Simulation summary

At the PBE+D3(BJ) level, hexagonal InB5N6 [P-6m2] shows a cell volume per atom of 11.3 Å³/atom.
According to Stillinger-Weber (force field), cubic Zn2SSe [F-43m] has a cell volume per atom of 21.4 Å³/atom.
At the DFT (PBEsol) level, tetragonal Nb2SiC [P4/mmm] (ε_biax = -2% in the (001) plane) shows a cell volume per atom of 13.4 Å³/atom.
According to DFT (PBEsol), hexagonal MnGa2SiO6 [P-6m2] (at a pressure of 3 GPa) has a cell volume per atom of 10.2 Å³/atom.
Experimentally, NbCo2 (Fd-3m) at ambient pressure has a volume of 12.95 Å³/atom (diffraction). At the PET-OMat-S (machine-learned potential) level, C36 Laves phase NbCo2 (at a pressure of 10 GPa) shows a cell volume per atom of 12.1 Å³/atom.
According to r2SCAN meta-GGA, L12 AgAu3 [Pm-3m] has a cell volume per atom of 17.4 Å³/atom.
According to DFT (PBEsol), rhombohedral Li2TaNbO6 (lithium tantalum niobium oxide) [R-3] (ε_biax = -1.2% in the (0001) plane) has a cell volume per atom of 10.4 Å³/atom.
According to r2SCAN meta-GGA, CrWN2 [Pmm2] (remark: doubtful) has a cell volume per atom of 9.2 Å³/atom.
At the TPSS level, rhombohedral CaZrP2 (calcium zirconium phosphide) [R-3m] shows a cell volume per atom of 21.2 Å³/atom.
At the SevenNet-l3i5 (machine-learned potential) level, monoclinic WGeSi [Cm] (uniaxially strained by +1.2% along [100]) shows a cell volume per atom of 14.6 Å³/atom.
At the PET-OMat-S (machine-learned potential) level, Co2Cu2InGa [P-6m2] shows a cell volume per atom of 13.6 Å³/atom.
At the DFT (PBEsol) level, monoclinic CdMnS2 (cadmium manganese sulfide) [Cm] (uniaxially strained by -2.4% along [010]) shows a cell volume per atom of 22.2 Å³/atom.
Experiment gives unstrained NaBr (Fm-3m) a volume of 26.65 Å³/atom (305 K, diffraction). According to r²SCAN+D3(BJ), rock-salt sodium bromide (ε_biax = -0.75% in the (111) plane) has a cell volume per atom of 25.4 Å³/atom.
Experiment gives unstrained CsPbI3 (Pnma) a volume of 44.51 Å³/atom (295 K, diffraction). At the DFT (PBE) level, tetragonal cesium lead triiodide [P4/mbm] (ε_biax = -1% in the (001) plane) shows a cell volume per atom of 50.1 Å³/atom.
According to DFT (PBE), hexagonal Fe6GaSb (iron gallium antimonide) [P-6m2] (NM calculation) has a cell volume per atom of 12.0 Å³/atom.
According to DFT (PBEsol), tetragonal InNaO (indium sodium oxide) [P4/mmm] (ε_biax = +2% in the (001) plane) has a cell volume per atom of 17.2 Å³/atom.
When unstrained BaSe (Fm-3m) is measured, the volume is 35.94 Å³/atom (diffraction). According to MACE-MPA-0 (machine-learned potential), rock-salt barium selenide [Fm-3m] (ε_biax = +0.8% in the (001) plane) has a cell volume per atom of 37.5 Å³/atom.
According to PBE+D3(BJ), hexagonal Mo3ReS8 (molybdenum rhenium sulfide) [P-6m2] (ε_biax = +2.4% in the (0001) plane) has a cell volume per atom of 17.8 Å³/atom.
At the SevenNet-l3i5 (machine-learned potential) level, WTaFe2 [Fm-3m] shows a cell volume per atom of 14.0 Å³/atom.
According to rev-vdW-DF2, orthorhombic Ge2SSe [Pmn2_1] has a cell volume per atom of 22.3 Å³/atom.
According to r²SCAN+D3(BJ), monoclinic zirconium trisulfide [P2_1/m] has a cell volume per atom of 20.8 Å³/atom.
In experiments on BaNbO3 (Pm-3m), the volume is 13.18 Å³/atom (diffraction). At the r2SCAN meta-GGA level, cubic BaNbO3 shows a cell volume per atom of 13.8 Å³/atom.
Measurements on NiGe (Pnma) find a volume of 13.40 Å³/atom (diffraction). At the DFT-LDA level, hexagonal nickel germanide [P6_3/mmc] shows a cell volume per atom of 13.2 Å³/atom.
At the DFT-LDA level, rhombohedral ScGaN2 (scandium gallium nitride) [R-3m] shows a cell volume per atom of 10.0 Å³/atom.
At the r2SCAN meta-GGA level, trigonal Ga2NAs [P3m1] (ε_biax = +2.4% in the (0001) plane) shows a cell volume per atom of 17.3 Å³/atom.
In experiments on Pd (Fm-3m), the volume is 14.75 Å³/atom (diffraction). According to DFT (PBEsol), Pd [Fm-3m] has a cell volume per atom of 14.6 Å³/atom.
According to PET-OMat-S (machine-learned potential), rhombohedral Sn3GeSi [R3m] has a cell volume per atom of 30.5 Å³/atom.
Measurements on unstrained AgGaSe2 (I-42d) find a volume of 24.26 Å³/atom (diffraction). At the PET-MAD-S 1.6+D3(BJ) (machine-learned potential) level, chalcopyrite AGSe (ε_biax = +3% in the (001) plane) shows a cell volume per atom of 24.6 Å³/atom.
According to PET-MAD-S 1.6 (machine-learned potential), TiTa [P-6m2] has a cell volume per atom of 17.9 Å³/atom.
At the PET-OMat-S (machine-learned potential) level, B4Si [R-3m] shows a cell volume per atom of 9.0 Å³/atom.
In experiments on ZnSO4 (Pnma), the volume is 11.48 Å³/atom (diffraction). At the DFT-LDA level, cubic zinc sulphate [F-43m] shows a cell volume per atom of 19.2 Å³/atom.
According to MACE-MPA-0 (machine-learned potential), tetragonal MoVN2 (molybdenum vanadium nitride) [P4/mmm] has a cell volume per atom of 9.4 Å³/atom.